Calculated properties

Crystal; Symmetry; Case; observed; Theory; Remark; Result
Ta-W compound TaW; R-3m; -; -; PET-MAD-S 1.6 (machine-learned potential); -; ΔE relative to Cmmm 445.0 meV/atom
PbTiO2Te; P4/mmm; -; -; MACE-MPA-0+D3(BJ) (machine-learned potential); without LO-TO splitting; ω_max(Γ) 316 cm^-1
GaP; P63mc; on the lattice of GaAs; unstrained GaP (zinc blende, F-43m): highest zone-centre phonon 367.3 cm⁻¹ (300 K, Raman scattering); PBE; without LO-TO splitting; ω_max(Γ) 300 cm^-1
AsGaInP; P3m1; (0001) plane strained biaxially by -1.6%; -; GFN1-xTB (tight binding); -; "total energy per atom referenced to zero strain 4.943 meV/atom; half-trace of the in-plane stress tensor (compression negative) -2.072 GPa"
W3MoSe4Te4; Pmm2; -; -; GLLB-SC; doubtful; hole eff. mass (directional harmonic avg.) 0.533 m0
TmNiGa; Pnma; -; -; PBE; -; "unit-cell edge length a 6.742 Å; b 4.247 Å; lattice parameter c 7.306 Å"
gold lead sulfide Au2PbS3; Cc; +0.5% [010] uniaxial strain; -; PBE; -; electron effective mass m* 0.34 m0
Mg2O8Te3; C2/c; -; -; r2SCAN; -; hole eff. mass (directional harmonic avg.) 1.343 m0
Tl; P63/mmc; -0.5% biaxial strain in the (0001) plane; unstrained Tl (P63/mmc): band gap 0 eV (a metal, no gap); PBEsol; -; computed bandgap energy 0.00 eV
Li4AgInSi2; R-3m; -; -; PBEsol; -; formation energy -0.16 eV/atom
fluorite CdF2; Fm-3m; -3.6% biaxial strain in the (001) plane; unstrained CdF2 (Fm-3m): band gap 7.8 eV (an indirect gap, at an unstated temperature); PBEsol; -; computed bandgap energy 2.98 eV
rocksalt calcium selenide; Fm-3m; +2.4% [111] uniaxial strain; unstrained CaSe (Fm-3m): highest zone-centre phonon 168 cm⁻¹ (single crystal, infrared reflection); LDA; without LO-TO splitting; ω_max(Γ) 189 cm^-1
TiSiO4; Cmmm; on the lattice of GeSiO4; -; GW (G0W0@PBE); -; computed smallest direct gap 2.993 eV
Ge3N4 (germanium nitride); I-43d; -; -; PBEsol; doubtful; hole eff. mass (directional harmonic avg.) 1.448 m0
O3-NaO2Rh; R-3m; (0001) plane strained biaxially by -0.75%; -; PBEsol; -; "lowest zone-center optical phonon frequency (negative if imaginary) 176.9 cm^-1; ε∞ (isotropic average) 6.668; isotropically averaged refractive index n(λ → ∞) 2.582"
Sn2Si5; R3m; -; -; PET-OMAD-S (machine-learned potential); -; atomic volume 23.6 Å3/atom
silver indium tin antimonide Ag3In3SnSb; Pm; (010) plane strained biaxially by +2.4%; -; PET-OMAD-S (machine-learned potential); -; atomic volume 23.1 Å3/atom
Pt-Cu-Al compound Pt2CuAl6; P-3m1; pressure: 2 GPa; -; MACE-MPA-0 (machine-learned potential); -; atomic volume 16.7 Å3/atom
zirconium niobium carbide Zr3Nb2C5; I4/mmm; pressure: 10 GPa; -; PBE; -; near-Fermi-level density of states (DOS, window half-width ≈ 0.2 eV) 0.292 states/eV per atom
Co-Pd-Ni compound Co2PdNi; R-3m; (0001) plane strained biaxially by -2%; -; PBEsol; -; atomic volume 11.3 Å3/atom
SSnTe; P2_1/m; (010) plane strained biaxially by +2%; -; PBE+D3(BJ); -; "near-Fermi-level density of states (DOS, window half-width ≈ 0.2 eV) 0.251 states/eV per atom; total energy per atom referenced to zero strain 3.413 meV/atom; half-trace of the in-plane stress tensor (compression negative) 1.064 GPa"
Se2TaTe2W; P3m1; ε_biax = +1.5% in the (0001) plane, all other strains zero; -; LDA; doubtful; near-Fermi-level density of states (DOS, window half-width ≈ 0.4 eV) 0.450 states/eV per atom
magnesium cobalt oxide MgCo7O8; P3m1; +0.75% [0001] uniaxial strain; -; PBE; not the ground state; atomic volume 11.9 Å3/atom
barium strontium zirconium oxide BaSrZr2O6; P4/mmm; -; -; r2SCAN+rVV10; -; computed smallest direct gap 4.039 eV